crystal; space group; case; method; volume [Å³ per atom]; lab value
Ti3HfCN3; R3m; -; r2SCAN; 10.2; -
AlTiZr2; Fm-3m; -; r2SCAN; 20.1; -
Rh2CaB2O; I4/mmm; -; r2SCAN; 12.1; -
NaBi5O8; P-1; -; HSE06; 18.9; -
Y4Te3S2; C2/m; -; r2SCAN; 29.5; -
MgCuP2O7; P-1; -; r2SCAN+U+rVV10; 10.8; -
PrCu2Si; Cmcm; -; r2SCAN; 18.1; -
HgBe2Se3; Cmc21; no spin; r2SCAN; 20.5; -
Ga2BaAs2O7; R32; -; HSE06; 17.4; -
ordered Mg0.5Hg0.5SiAs2; I-42m; -; r2SCAN+rVV10; 23.4; -
Nb24TiLa7O72; P1; -; r2SCAN; 14.0; -
YZrSn; I4/mmm; -; r2SCAN+rVV10; 26.1; -
Mo24W7Sc; Fm-3m; -; r2SCAN; 15.8; -
AlTa3C2 MAX phase; -; -; r2SCAN; 13.2; volume = 13.18 Å³/atom (293 K, diffraction)
KOCN; Ima2; -; r2SCAN; 15.9; -
Zr2Hf4N5; C2/m; -; r2SCAN; 12.8; -
BaAg2SnS4; I-42m; -; HSE06; 25.3; BaAg2SnS4 (I222): volume = 24.78 Å³/atom (diffraction)
Co5Fe; Cmmm; -; r2SCAN; 10.9; -
In8TcAs7S32; I-4; -; r2SCAN; 26.5; -
In5Cu2Zr4; P2/m; -; r2SCAN; 20.4; -
MnNb2O6; Pbcn; -; HSE06; 11.8; volume = 11.73 Å³/atom (diffraction)
Al8Zn15Ag8CaO32; I-4; -; r2SCANh; 12.2; -
SrInP; Pnma; -; r2SCAN; 27.7; -
Nb2FeO6; Pbcn; -; r2SCAN; 11.4; volume = 11.43 Å³/atom (diffraction)
GeSi7; P-43m; -; r2SCAN; 20.4; -
scheelite-type YAsO4; I41/a; -; r2SCAN; 11.7; YAsO4 (I41/amd): volume = 12.40 Å³/atom (diffraction)
Ca3La2Ag3CrF18; P1; -; r2SCAN; 13.4; -
ordered Cd0.25Zn0.75S; P-43m; -; HSE06+D3; 20.4; -
WZnSrBaO6; F-43m; -; r2SCAN; 13.0; -
Y2N; R-3m; no spin; rev-vdW-DF2; 20.6; -
NbTi2C2; C2/m; -; r2SCAN; 12.3; -
Mg2SiO4; R-3; -; HSE06; 12.5; Mg2SiO4 (Pnma): volume = 10.34 Å³/atom (diffraction)